LDA run on TiSn3Se8 (P-3m1), Bi substituting for Sn (site 2 of 2), 1 in 9 finished: calculated energy separation between the highest filled and lowest empty states = 0.000 eV
optB88-vdW run on Pt3S2Se4 (P3m1, no. 156), point defect V(S) (q = 0) (site 1 of 2), 36-atom supercell finished: DOS within ~0.4 eV of EF = 0.260 states/eV per atom
PBEsol run on CeTe (Fm-3m), (001) surface, 12.5 Å film finished: net magnetization = 0.52 Bohr magnetons per atom
MACE-MPA-0 (machine-learned potential) run on Al2PbGeI2, point defect Si(Ge) in a sheet, on 1 of 4 sublattice sites finished: substitutional energy = 0.32 eV
HSE06@PBE run on CsLiTeO4 (I-4, no. 82), (100) surface plane, 9.1 Å thick layer finished: conduction band minimum below the vacuum level = 3.65 eV
r2SCAN+SOC run on HfTa2NbC4 (C2/m), neutral Hf-on-Ta antisite, 32-atom cell finished: DOS within ~0.4 eV of EF = 0.282 states/eV per atom
r2SCAN run on Hf2CN (P4/mmm, no. 123), (110) surface plane, 9.2 Å thick layer finished: electron work function = 2.64 eV
PBE run on In2Al2As3Sb (R3m, no. 160), point defect V(Sb) (q = 0), 32-atom supercell finished: calculated energy separation between the highest filled and lowest empty states = 0.000 eV
vdW-DF run on Ga8Te3SeS4, 2D sheet (remark: doubtful) finished: conduction band minimum below the vacuum level = 3.97 eV
PBE run on FeCo2Sn3 (Pmma) finished: formation energy per atom = -0.05 eV atom⁻¹
PBEsol run on zinc blende GaN, (110) surface plane, 6.4 Å thick layer finished: conduction band minimum below the vacuum level = 4.17 eV [observed: GaN (P63mc): electron affinity = 4.1 eV]
PBEsol run on Ag3Zn (Pm-3m) finished: length of lattice vector a = 3.999 Å
PW91 run on ZrPtSi2 (Pmn2_1, no. 31), (100) surface plane, 8.2 Å thick layer finished: electron work function = 4.02 eV
WC run on Li2BaGa2 (I4/mmm), (100) surface, 4.9 Å film (remark: doubtful: it includes the strain energy of another functional's geometry) finished: surface energy γ = 0.63 J/m^2
PBEsol run on Ga2AlN3 (I-4m2) finished: calculated energy band gap = 2.38 eV [observed: Ga2AlN3 (alloy, P63mc): band gap = 4.09 eV (film, photoluminescence peak)]
PBE0@PBE run on double perovskite Ba2YTaO6 (Fm-3m, no. 225), (110) surface plane, 8.9 Å thick layer finished: calculated energy band gap = 4.45 eV [observed: bulk Ba2YTaO6 (Fm-3m): band gap = 4.6 eV (powder, diffuse reflectance)]
PET-OMat-S (machine-learned potential) run on Mg3Zn2O5 (Immm), Ga substituting for Zn, 1 in 10 finished: substitutional energy = 0.63 eV
SevenNet-l3i5+D3(BJ) (machine-learned potential) run on SnGe2SiO8 (P-1, no. 2) finished: GH = 129.0 GPa, Young's modulus (Voigt–Reuss–Hill average) = 323.8 GPa, highest zone-center phonon frequency of the computed cell = 820.5 cm-1, energy relative to the composition-weighted average of Ge3SiO8 and Sn3SiO8 in their C2/m forms = 29.27 meV per atom
LDA run on TiCoNiSi6 (I4mm, no. 107) finished: DOS within ~0.2 eV of EF = 0.334 states/eV per atom, GH = 82.37 GPa, Young's modulus (Voigt–Reuss–Hill average) = 211.6 GPa, C11 = 236.6 GPa, C12 = 110.1 GPa, C13 = 134.6 GPa
PBEsol run on GaAlSb2 (R3m, no. 160), (11-20) surface plane, 8.7 Å thick layer finished: conduction band minimum below the vacuum level = 4.13 eV
MACE-MPA-0+D3(BJ) (machine-learned potential) run on 2H-SnS2 (P-3m1, no. 164), 2D sheet, 4-layer stack finished: cleavage energy = 0.35 J/m^2
PBEsol run on Si2GeC (Cm, no. 8), (010) surface plane, 3.4 Å thick layer finished: average nearest-neighbour interatomic distance = 1.938 Å, film thickness (nucleus to nucleus) = 3.529 Å, separation of the closest pair of atoms = 1.801 Å
PBEsol run on InCu3O2 (R-3m, no. 166), point defect N(O), on 1 of 8 sublattice sites finished: length of lattice vector a = 5.723 Å, unit-cell parameter c = 9.662 Å, average distance from the dopant site to its 3 nearest neighbors = 1.816 Å, change in average atomic volume = -1.406 %
PBEsol run on cristobalite-like GeSe2 (I-42d), (110) surface, 8.1 Å film finished: surface energy γ = 0.53 J/m^2
MACE-MPA-0 (machine-learned potential) run on Cd2HfZrO6 (R3) finished: V/N = 13.7 A^3/atom
r2SCAN run on rock-salt SrS (Fm-3m), (001) surface, 12.0 Å film finished: conduction band minimum below the vacuum level = 1.86 eV
MACE-MPA-0 (machine-learned potential) run on AuAg3 (C2/m, no. 12), (001) surface plane, 4.9 Å thick layer finished: surface energy γ = 0.77 J/m^2
PBE run on MgZnSn2O6 (R3), neutral Mg-on-Zn antisite, 40-atom cell finished: maximum host-atom displacement = 0.032 Å
SevenNet-l3i5 (machine-learned potential) run on Al6P4AsSb (Cm), neutral P vacancy (site 4 of 4), 36-atom cell, from the pure elements finished: E_form = 3.85 eV
optB88-vdW run on Ag2Cd (Immm, no. 71), (001) surface plane, 4.5 Å thick layer finished: electron work function = 4.46 eV
r2SCAN run on Si2GeSn (R3m), (11-20) surface, 6.2 Å film, hydrogen-capped finished: calculated energy band gap = 1.72 eV
PBE run on Hf3ZrTi2N6 (Pm, no. 6), point defect C(N) (site 6 of 6), on 1 of 12 sublattice sites finished: length of lattice vector a = 5.482 Å, b = 3.168 Å, unit-cell parameter c = 7.733 Å, average distance from the dopant site to its 6 nearest neighbors = 2.197 Å, change in average atomic volume = 0.581 %